Simulation summary

## tetragonal BiOI (P4/nmm)
HSE06@PBE results
calculated bandgap energy: 2.32 eV
measured: band gap 1.73 eV

## V<sub>6</sub>As<sub>5</sub>P (P-62m)
optB88-vdW results
calculated bandgap energy: 0.00 eV

## Zn<sub>2</sub>SO (Cm)
DFT-PBE results
calculated bandgap energy: 1.30 eV
measured: ZnO0.5S0.5 (alloy): band gap 2.6 eV (films by pulsed laser deposition and ALD)

## TiSiC<sub>2</sub> (P3m1)
DFT-HSE06 results
calculated bandgap energy: 1.67 eV

## Te<sub>2</sub>MoO<sub>9</sub> (P-3m1)
DFT-PBEsol results
calculated bandgap energy: 0.32 eV

## β-Si<sub>3</sub>N<sub>4</sub>, (0001) surface plane, 5.9 Å thick film
DFT (LDA) results
calculated bandgap energy: 2.25 eV
measured: bulk Si3N4 (γ, spinel, Fd-3m): band gap 5.05 eV (direct)

## brookite TiO<sub>2</sub> (Pbca), (010) surface plane, 4.6 Å thick film
DFT-PBE results
calculated bandgap energy: 3.40 eV
measured: bulk TiO2 (brookite, Pbca): band gap 3.0 eV

## LaYH<sub>6</sub>O<sub>6</sub> (P-6)
DFT (LDA) results
calculated bandgap energy: 3.73 eV

## Ag<sub>4</sub>BrClI<sub>2</sub> (I4mm), sheet, 1L nanosheet
rVV10 results
calculated bandgap energy: 1.69 eV

## InGaN<sub>2</sub> (P3m1)
HSE06@PBE results
calculated bandgap energy: 1.36 eV
measured: In0.5Ga0.5N (alloy, wurtzite, P63mc): band gap 1.75 eV (film, 295 K, optical absorption)

## Sb<sub>4</sub>S<sub>3</sub>Se<sub>3</sub> (Pmc2<sub>1</sub>), sheet, 1L nanosheet
HSE06@PBE results
calculated bandgap energy: 1.63 eV
measured: Sb4S3Se3 (alloy, Pnma): band gap 1.33 eV (nanostructure, optical absorption)

## ScCdInO<sub>4</sub> (R3m), (11-20) surface plane, 3.4 Å thick film
PBE0 results
calculated bandgap energy: 4.29 eV